blue gold (AuIn2); r²SCAN; mean formation energy of a set of vacancies 0.74 eV
PdHf8Ge4Te8 (No. 160); r²SCAN; E_form -0.8 eV atom⁻¹
UBC (P212121); r²SCAN; volume 13 Å^3/atom
UGeTe4 (No. 36); PBEsol; f-electron excitation energy to the unoccupied bands in the Hubbard-I approximation 3.5 eV
InHf2GeTe2 (No. 115); r²SCAN+rVV10; E_form -0.7 eV atom⁻¹
enargite-type Cu3PS4; the study of doping limits (r²SCAN, against HSE06's band edges); E_F − E_V at the p-type doping limit -1.17 eV; n-type doping limit below the CBM 1.11 eV
SrSi7P10 (No. 1); HSE06; calculated bandgap 1.4 eV
TlTc2O8 (No. 2); r²SCAN+rVV10; B_0 16 GPa
Li4CdGe2Te3Se4 (C2); r²SCAN+rVV10; calculated bandgap 1.9 eV
IrIn3 (No. 82); r²SCAN; E_form -0.2 eV atom⁻¹
Ru3Ir (No. 166), (0001) facet, slab: large; RPBE; RPBE ΔE_ads(*H) -0.27 eV
layered perovskite KLaTiO4; r²SCAN; shear modulus μ 49 GPa; Young's modulus (Y) 127 GPa
Li4Ta3NbO12 (R3); r²SCAN; shear modulus μ 86 GPa; Young's modulus (Y) 211 GPa
WPt3 (No. 10); r²SCAN; calculated bandgap 0.0 eV
NbRh3Ga2 (No. 129); r²SCAN; volume 14 Å^3/atom
Na7Mg8CdOF23 (No. 1); HSE06; calculated E_g (with SOC) 5.06 eV
BeGa2Se4 (No. 82); r²SCAN+rVV10; volume 22 Å^3/atom
BaHfBi (No. 139); r²SCAN+rVV10; B_0 23 GPa
Ca4H5(NH)(NH2) (No. 8), site: Ca3; r²SCAN+U ΔSCF, scaled to measurement; est. first 4f-to-5d transition energy of Ce(III) in absorption 1.98 eV
Ca3GeSe2S2 (No. 36); r²SCAN+rVV10; energy relative to competing phases 44 meV per atom
Ag6BiV5F36 (No. 12), non-spin-polarized; r²SCAN; E_form -2.4 eV atom⁻¹
phenacite-type Li2MoO4, (01-12) facet; r²SCAN; surface energy 0.5 J m⁻²
FrTaTeO6 (Imma); r²SCANh; E_form -2.2 eV atom⁻¹
Na2Mo3Te4 (P-1); r²SCAN; shear modulus μ 17 GPa; Young's modulus (Y) 42 GPa
Mg8MoCd7AlSn15As32 (No. 81); r²SCAN+rVV10; E_form -0.3 eV atom⁻¹
CaBiO(CO3)F (Pca21); r²SCAN; E_form -2.3 eV atom⁻¹
CaGdLuO4 (No. 62); r²SCAN; maximum local magnetic moment 6.86 μB; saturation magnetisation μ_0M_s 0.00 T; energy by which FM order is favored over the best competing order -2 meV per magnetic atom
CdBeS2 (No. 122); r²SCAN+rVV10; theoretical density 4.09 g/cm^3; energy relative to competing phases 29 meV per atom; cohesive energy 3.82 eV atom⁻¹
KNa11Rh6F36 (No. 150); r²SCAN; volume 14 Å^3/atom
Ta3Cr3C (No. 227); r²SCAN; net spin moment 0.0 μ_B/atom
Co5Si3 (Pbam); r²SCAN; E_form -0.4 eV atom⁻¹
monoclinic Ga2O3; r²SCAN; shear modulus μ 80 GPa; Young's modulus (Y) 208 GPa [expt.: shear modulus = 79.9 GPa (single crystal, resonant ultrasound spectroscopy), Young's modulus = 209.3 GPa (single crystal, resonant ultrasound spectroscopy)]